Calculated properties

## ordered CsGdSe₁.₅S₀.₅ (space group P3m1, trigonal)
r²SCAN+rVV10 results
volume: 31.7 Å³ per atom

## C6H8Cu2I2N2 (space group P-1)
r²SCAN+rVV10 results
volume: 12.4 Å³ per atom
measured: volume = 13.30 Å³/atom (298 K, diffraction)

## AlSrCsSe₃ (space group Cmcm, orthorhombic)
r²SCAN+rVV10 results
volume: 33.4 Å³ per atom

## Pd₂YBaP₂ (space group P-3m1, trigonal)
r²SCAN results
volume: 21.5 Å³ per atom

## CePb₂NaTe₄ (space group P2/m, monoclinic)
r²SCAN+rVV10 results
volume: 33.8 Å³ per atom

## PtSc₆Sb₂ (space group P-62m, hexagonal)
r²SCAN results
volume: 22.6 Å³ per atom

## SnPd₈V₂ (space group C2/m, monoclinic)
r²SCAN results
volume: 15.2 Å³ per atom

## In₇Mg₁₂Ba₂ (space group P-3, trigonal)
r²SCAN results
volume: 26.7 Å³ per atom

## FrAg4Cl7 (space group Immm)
r²SCAN+rVV10 results
volume: 24.8 Å³ per atom

## ordered BaIn₀.₇₅Al₀.₂₅ (space group Pmm2, orthorhombic)
r²SCAN results
volume: 40.6 Å³ per atom

## WVSe₂S₂ (space group P-6m2, hexagonal)
r²SCAN+rVV10 results
volume: 19.2 Å³ per atom

## PaTmS₄ (space group P2/m, monoclinic)
r²SCAN+rVV10 results
volume: 26.2 Å³ per atom